Computed values

- YNi2Zn in Pmma: PBEsol V/N 15.5 A^3/atom
- Rb₂Se₅ in C2/m, monoclinic: r2SCAN V/N 31.7 A^3/atom [experiment: Rb2Se5 (P212121): volume = 32.22 Å³/atom (diffraction)]
- AgAlIBr3 in P1: r2SCAN V/N 35.3 A^3/atom
- Al₃Fe₂Ni in P4/mmm, tetragonal: MACE-MPA-0 (machine-learned potential) V/N 11.7 A^3/atom
- As7PS12 in Pm: r2SCAN+D3(BJ) V/N 21.6 A^3/atom
- Si₂TaV in R-3m, rhombohedral: r2SCAN V/N 15.6 A^3/atom
- Sn4Hg2S3Te3 in Pm, at 4 GPa: PBEsol V/N 26.5 A^3/atom
- CoMnPtV in Pmmm, orthorhombic: PET-OMat-S (machine-learned potential) V/N 12.4 A^3/atom
- Cd₄Se₄SnTe in R3m, rhombohedral: PBEsol V/N 23.9 A^3/atom
- 2H-niobium diselenide in P6₃/mmc, hexagonal: rev-vdW-DF2 (remark: doubtful: a label or description may not fit the structure that was computed) V/N 22.1 A^3/atom [experiment: volume = 21.44 Å³/atom (diffraction)]
- Br₆In₂Zr in P-31m, trigonal, at a pressure of 3 GPa: rev-vdW-DF2 V/N 30.5 A^3/atom
- PdRuSr₂Zn in Imm2, orthorhombic: r2SCAN V/N 23.2 A^3/atom
- F₈InNa₅ in R-3m, rhombohedral, initially R-3m: HSE06 V/N 15.1 A^3/atom
- TiV4W in F-43m: HSEsol V/N 13.7 A^3/atom
- MgNa₂S₄Si in I-42m, tetragonal: PBEsol V/N 19.7 A^3/atom
- TiSe (titanium monoselenide) in Pnma, orthorhombic: r2SCAN V/N 17.6 A^3/atom [experiment: volume = 17.56 Å³/atom (diffraction)]
- SSe₄Sn₅ in I4/m, tetragonal: PBEsol V/N 25.7 A^3/atom
- BeZn4S3Se2 in I-4m2: r2SCAN V/N 19.7 A^3/atom
- Mn₃Si₂Te₆ (manganese silicon telluride) in P-31c, trigonal, at a pressure of 1.5 GPa: MACE-MPA-0 (machine-learned potential) (remark: not the ground state) V/N 27.0 A^3/atom
- AsCdInTe in R3m, rhombohedral: SG4 V/N 31.0 A^3/atom
- C₄H₄N₂O₃ in P-1, triclinic, at a pressure of 1.5 GPa: r2SCAN+D4 V/N 8.2 A^3/atom [experiment: C4H4N2O3 (P-1) at ambient pressure: volume = 9.08 Å³/atom (150 K, diffraction)]
- CaSe₄V₂ in C2/m, monoclinic: r2SCAN V/N 22.8 A^3/atom
- Hg₂PbSTe₂ in Imm2, orthorhombic: PBEsol V/N 34.6 A^3/atom
- Hg3TeSe2 in Cmc21, -2% uniaxial strain along [001]: PBEsol V/N 30.6 A^3/atom
- Co₂O₁₀Sr₅Ta in P1, triclinic: PBE+U V/N 15.3 A^3/atom
- AsBaPd₂Sb in I4/mmm, tetragonal: PBEsol V/N 22.2 A^3/atom
- Hg₃S₅Zn₂ in I-4m2, tetragonal, +1% uniaxial deformation along [001]: PBEsol V/N 22.8 A^3/atom
- NbO₆TaV in P4₂nm, tetragonal, nonmagnetic calculation: PBEsol V/N 11.0 A^3/atom
- FeRh₂Sr₂ in Immm, orthorhombic: PET-OMat-S (machine-learned potential) (remark: not the ground state) V/N 22.6 A^3/atom
- SSn₃Te₂ in Cm, monoclinic: HISS V/N 30.5 A^3/atom
- Cl₄FTiTl₂ in P4/mmm, tetragonal: r2SCAN V/N 27.5 A^3/atom
- Hf₄MoTi in Amm2, orthorhombic: PBEsol V/N 19.6 A^3/atom